First-principles data

Compound; Space group; System; Functional; Remark; Result; experimental value
Co3GaAl2; I4/mmm, no. 139; I4/mmm configuration, 56% heteroatomic pairs; DFT (r2SCAN); -; "ρ 7.353 g cm⁻³; mean nearest-neighbour distance 2.445 Å; cell parameter a 3.997 Å; lattice constant c 16.99 Å"; -
Cs2U2O7; C2/m, no. 12; -; DFT (r2SCAN); -; "minimum first-shell coordination distance d_min of O 1.851 Å; maximum first-shell O–neighbour separation r_max 2.327 Å"; -
alpha-cristobalite SiO2; -; -; DFT-PBEsol; -; volume 15 Å3/atom; volume = 14.27 Å³/atom (296 K, diffraction)
ordered Sc2Se1.5Te1.5; R-3m, no. 166; -1.5% biaxial strain parallel to (0001); rev-vdW-DF2; -; "strain energy E_s 3.945 meV per atom; average of the two in-plane principal stresses (tension taken as positive) -1.453 GPa"; -
BaCaBiBr; R-3m, no. 166; uniaxial [1-100] strain of -3%; DFT (r2SCAN); -; "hole effective mass (harmonic mean over directions) 1.235 mₑ; strain energy E_s 3.446 meV per atom; tension-positive uniaxial stress -0.875 GPa"; -
ordered In0.2Al0.8As0.2Sb0.8; Imm2, no. 44; -; DFT (r2SCAN); -; average electron effective mass 0.19 mₑ; -
C18H12; C2/c, no. 15; under an applied pressure of 1.5 GPa; HISS; -; calculated energy band gap 3.2 eV; C18H12 (C2/c) at ambient pressure: optical gap = 3.3 eV (20 K, transmission EELS)
Sr4GeS5; I4/m; -; hybrid DFT (HSE06); -; "ρ 3.706 g cm⁻³; mean nearest-neighbour distance 2.895 Å; cell parameter a 9.379 Å; lattice constant c 5.942 Å; average Ge-site bond length (6 nearest neighbors) 2.889 Å"; -
GdCN2F; Cmcm, no. 63; -; M05-2X; -; calculated energy band gap 6.7 eV; -
Y3SiC; Pm-3m, no. 221; -; PET-OMat-S (machine-learned potential); -; bulk modulus B_0 84 GPa; -
Pt3Ge; P63/mmc, no. 194; lattice fixed to that of Ni3Ge; r2SCAN+rVV10; -; D(E) averaged from about 0.2 eV below to about 0.2 eV above E_F 0.414 states/eV per atom; -
Pd2AuGa; P42/mmc, no. 131; -; PET-OMat-S (machine-learned potential); -; "elastic stiffness constant C11 140.3 GPa; elastic stiffness constant C12 149.4 GPa; elastic stiffness constant C13 119.4 GPa; elastic stiffness constant C33 200.5 GPa; elastic stiffness constant C44 56.43 GPa"; -
Co3NP; Cmcm, no. 63; -; DFT-PBEsol; without LO-TO splitting; highest Γ-point phonon frequency 851 1/cm; -
BiZnPTe; R-3m, no. 166; -; rev-vdW-DF2; -; volume 26 Å3/atom; -
RbKSrCr2O8; R3m, no. 160; +3% biaxial strain parallel to (0001); r2SCAN+rVV10; -; "strain energy E_s 6.808 meV per atom; average of the two in-plane principal stresses (tension taken as positive) 2.306 GPa"; -
Ca2PtO4; Cmmm; -; DFT (LDA); doubtful: it includes the strain energy of another functional's geometry; ΔE_f -2.3 eV atom⁻¹; -
LiH3NBr; P21, no. 4; -; HSE06+D3; -; calculated energy band gap 5.8 eV; -
FeCl2; -; atomically thin sheet; DFT (r2SCAN); doubtful: this method may have relaxed the cell to another structure than the given one; highest spin moment of any atom 3.600 μ_B; -
SrAu2Ga2; P4/nmm, no. 129; under an applied pressure of 4 GPa; DFT-PBEsol; -; volume 20 Å3/atom; -
C2Cl4N3As; Cmcm, no. 63; lattice fixed to that of C2Cl4N3P; HSE06+D3(BJ); -; calculated energy band gap 4.2 eV; -
NaLi2CrO4; I-42m; at 2.5 GPa; PBEsol+DMFT; -; "maximum PM-phase persistent d-shell moment 0.999 μ_B; highest instantaneous on-site magnetic moment of the d electrons 1.804 μ_B; ratio of the quasiparticle effective mass to the band mass 2.187"; -
CoPtNi2Si4; Pm; -2% uniaxial strain along [100]; DFT (r2SCAN); -; "D(E) averaged from about 0.2 eV below to about 0.2 eV above E_F 0.259 states/eV per atom; tension-positive uniaxial stress -5.240 GPa"; -
Ti6AlSn; Pmm2, no. 25; -; vdW-DF-C09; -; D(E) averaged from about 0.2 eV below to about 0.2 eV above E_F 0.960 states/eV per atom; -
TaIr3Al2; P4/mmm; at 5 GPa; hybrid DFT (HSE06); -; D(E) averaged from about 0.2 eV below to about 0.2 eV above E_F 0.219 states/eV per atom; -
CsMg2Cd2As3; P-4m2, no. 115; -; PET-MAD-S 1.6+D3(BJ) (machine-learned potential); -; "elastic stiffness constant C44 16.72 GPa; ν_VRH 0.223; longitudinal sound velocity v_l (polycrystalline) 3.537 km/s; transverse acoustic velocity v_T in polycrystalline form 2.111 km/s; Debye temperature derived from elastic moduli 233.2 K"; -
MoRh; P4/mmm, no. 123; -2.4% (001) biaxial strain, out-of-plane dimension fixed; PBEsol+SOC; -; "D(E) averaged from about 0.2 eV below to about 0.2 eV above E_F 0.530 states/eV per atom; mean carrier speed at the Fermi energy 7.308 10⁵ m/s"; -
MoF6; P-31m, no. 162; under an applied pressure of 2 GPa; vdW-DF2; -; calculated energy band gap 3.6 eV; -
Cu3VS3Te; R3m, no. 160; -; hybrid DFT (HSE06); -; calculated energy band gap 1.7 eV; -
SrAg2GeS2Se2; P1, no. 1; -3% (010) biaxial strain, out-of-plane dimension fixed; evGW@r2SCAN; -; calculated lowest direct band-gap energy E_dir 1.221 eV; -
K2Na2PoS; P4/nmm; -; TASK; doubtful; hole effective mass (harmonic mean over directions) 0.941 mₑ; -
Zn2RhAl3; R-3m, no. 166; under an applied pressure of 10 GPa; r2SCAN+SOC; -; volume 14 Å3/atom; -
ordered Mg0.5Zn1.5PbTe3; Pmm2, no. 25; -; hybrid DFT (HSE06); -; calculated lowest direct band-gap energy E_dir 1.446 eV; -